formula  symmetry  system  method  remark  result  measured
hexagonal Mn6GaGe  P-6m2  -  MACE-MPA-0 (machine-learned potential)  -  enthalpy of formation -0.09 eV atom⁻¹  -
tetragonal Au2CuSn  P4/mmm  -  GGA-PBEsol  -  volume 17.0 A^3/atom  -
trigonal Hf6CN2  P-31m  -1.5% (10-10) biaxial strain  SevenNet-0 (machine-learned potential)  -  volume 15.6 A^3/atom  -
orthorhombic CuCo2Sn2  Pmma  -0.8% (100) biaxial strain  GGA-PBEsol  -  cell length a 5.198 angstrom; cell length b 4.033 angstrom; unit-cell parameter c 7.021 angstrom; ρ_calc 9.450 g/cc; average nearest-neighbor distance 2.519 angstrom; d_min(Sn–first shell) 2.489 angstrom  -
trigonal GaAl2As3  P3m1  -  GGA-PBEsol  -  modulus of rigidity (Hill average) 40.68 GPa; polycrystalline Young's modulus (Hill) 102.6 GPa; ν_VRH 0.261; theoretical Vickers hardness (H_v, empirical model) 6.142 GPa; polycrystalline P-wave velocity 5.458 km s⁻¹  -
hexagonal FeCo4Ni  P6/mmm  -  GGA-PBEsol  doubtful  E_MCA (positive: easy axis, negative: easy plane) -0.115 meV atom⁻¹; K_MCA (> 0 for an easy axis) -1.722 MJ/m³  -
cubic lithium tetracyanoborate (LiBC4N4)  P-43m  -  WC  -  volume 17.1 A^3/atom  -
FeCo2Sn  P4/mmm  +1.6% biaxial strain in the (001) plane  GGA-PBEsol  -  magnetization M 1.34 μB/atom  FeCo2Sn (Fm-3m): saturation moment per atom = 1.295 μB (film, 5 K, magnetometry)